Calculations on filled skutterudite CeFe4P12 (Im-3) with r2SCAN+D3 yield an isotropic modulus of rigidity of 150 GPa, an orientation-averaged Young's modulus of 351 GPa, an isotropic Poisson's ratio of 0.167, an elastic stiffness c11 of 390 GPa, an elastic stiffness c12 of 68.3 GPa and an elastic stiffness c13 of 68.3 GPa.

With r2SCAN meta-GGA, we obtain for B31 RhGe a cohesive energy (E_c) of 5.21 eV atom⁻¹.

With revPBE, we obtain for hexagonal close-packed Re an isotropic modulus of rigidity of 171 GPa, an orientation-averaged Young's modulus of 442 GPa, an isotropic Poisson's ratio of 0.295, an elastic stiffness c11 of 602 GPa, an elastic stiffness c12 of 265 GPa and an elastic stiffness c13 of 211 GPa. Experiment gives it a shear modulus of 178 GPa, a Young's modulus of 482.7 GPa, a Poisson's ratio of 0.26 (polycrystal, 298 K), a C11 of 616 GPa (hcp), a C12 of 270 GPa (single crystal, 298 K, adiabatic) and a C13 of 206 GPa (single crystal, 300 K).

With BLYP, we obtain for 1T-VSe₂ (remark: it relaxed far from the starting structure; without LO-TO splitting) a maximum zone-center phonon frequency (no LO-TO splitting) of 281 1/cm.

With r2SCAN+U+rVV10 with independent particles and HSE06's gap, at 589 nm, we obtain for orthorhombic CuGeO3 (Pmma) (on the r2SCAN+U+rVV10 structure) a refr. index of 1.93 and an optical anisotropy Δn of 0.149.

With vdW-DF-cx, we obtain for ZrB12 (Fm-3m) an elastic stiffness c33 of 430 GPa, an elastic stiffness c44 of 251 GPa and an elastic stiffness c66 of 251 GPa. As measured, it has a C44 of 265 GPa (low-temperature measurement).

With rev-vdW-DF2, we obtain for wurtzite GaN (P63mc) an isotropic modulus of rigidity of 105 GPa, an orientation-averaged Young's modulus of 263 GPa, an isotropic Poisson's ratio of 0.252, an elastic stiffness c11 of 331 GPa, an elastic stiffness c12 of 118 GPa and an elastic stiffness c13 of 83.0 GPa. When it is measured, the shear modulus is 123 GPa (isotropic average of measured elastic constants), the Young's modulus is 294 GPa, the Poisson's ratio is 0.18 (single crystal, 298 K), the C11 is 390 GPa (wurtzite), the C12 is 145 GPa (298 K) and the C13 is 103.7 GPa (wurtzite, 0 K, antenna-transmission acoustic resonance).

Calculations on LiYbW2O8 (P2/c) with BLYP yield a spin moment per Yb atom of 0.82 μ_B.

With HSE06+D3, we obtain for rutile GeO2 (P42/mnm) an elastic stiffness c33 of 618 GPa, an elastic stiffness c44 of 165 GPa and an elastic stiffness c66 of 277 GPa. As measured, it has a C33 of 599.4 GPa (rutile structure, 298 K), a C44 of 161.5 GPa (single crystal, ultrasonics) and a C66 of 258.4 GPa (rutile structure, 298 K).

With AM05, we obtain for cubic CdF₂ an elastic stiffness c33 of 176 GPa, an elastic stiffness c44 of 18.3 GPa and an elastic stiffness c66 of 18.3 GPa. Measurements on CdF2 (Fm-3m) find a C44 of 22 GPa (fluorite, single crystal, 295 K).

Calculations on VOCl (No. 59) with BLYP (remark: it relaxed far from the starting structure) yield a lattice constant a of 3.409 Å, a cell parameter along the b axis of 3.780 Å and a lattice parameter c of 13.654 Å. When VOCl (Pmmn) is measured, a = 3.78, b = 3.3, c = 7.91 Å (orthorhombic layered oxyhalide (FeOCl type), on the paper's own axes).

With BEEF-vdW, we obtain for rocksalt EuS an isotropic modulus of rigidity of 36.1 GPa, an orientation-averaged Young's modulus of 85.9 GPa, an isotropic Poisson's ratio of 0.190, an elastic stiffness c11 of 119 GPa, an elastic stiffness c12 of 9.9 GPa and an elastic stiffness c13 of 9.9 GPa. As measured, EuS (Fm-3m) has a C11 of 131 GPa (cubic, 77 K) and a C12 of 11 GPa (ultrasonic velocity).

Calculations on SmPd₂Al₃ (No. 191) with vdW-DF-cx yield an E_f of -0.85 eV atom⁻¹.

With revPBE, we obtain for BaGd2ZnO5 (Pnma) a mean atomic volume of 14.9 Å³ per atom. Experimentally, it has a volume of 14.36 Å³/atom (diffraction).

Calculations on PbFeO(BO3) (Pnma) with revPBE+D3 (remark: D3 may have made this false) yield a mean atomic volume of 12.4 Å³ per atom. In experiments on PbFeO(BO3) (Pnma), the volume is 12.39 Å³/atom (293 K, diffraction).

Calculations on L12-ordered Fe₃Pt with revPBE yield a mean atomic volume of 13.3 Å³ per atom. In experiments on it, the volume is 14.49 Å³/atom (diffraction).